Simulation summary

Within hybrid DFT (HSE06), a $\mathrm{S_{P}}$ center (site 2 of 6) in monoclinic GaB$_{2}$P$_{3}$ in No. 8 (site fraction 1/12) is found to have a theoretical largest E$_{g}$ near the Fermi energy of 0.671 eV and a theoretical energy separation between the highest filled and lowest empty states of 0.000 eV.
When undoped GeO2 (rutile, P42/mnm) is measured, the band gap is 4.68 eV (10 K, optical absorption). B substituting for Ge in rutile GeO2 in P42/mnm (6.25% B) was studied in r2SCAN0 (remark: doubtful), where its theoretical largest E$_{g}$ near the Fermi energy equals 3.143 eV.
Within B3PW91, a $\mathrm{V_{Te}}^{×}$ center in hexagonal cesium lanthanum telluride CsLaTe$_{2}$ in No. 194 (32-atom simulation cell) (remark: doubtful: the moment doesn't fit the electron count, so bands are partly filled on this k-mesh) is found to have a theoretical largest E$_{g}$ near the Fermi energy of 1.296 eV, a theoretical energy separation between the highest filled and lowest empty states of 0.000 eV, a total spin moment per cell of 1.5 μB and a highest spin magnetic moment among all atomic sites of 0.083 μB.
Within DFT (r2SCAN), a $\mathrm{Zn_{Al}}$ center (site 1 of 5) in trigonal GaAl$_{5}$P$_{4}$As$_{2}$ in No. 156 (doped with 5% zinc) (remark: doubtful: the moment doesn't fit the electron count, so bands are partly filled on this k-mesh) is found to have a theoretical largest E$_{g}$ near the Fermi energy of 1.294 eV and a theoretical energy separation between the highest filled and lowest empty states of 0.000 eV.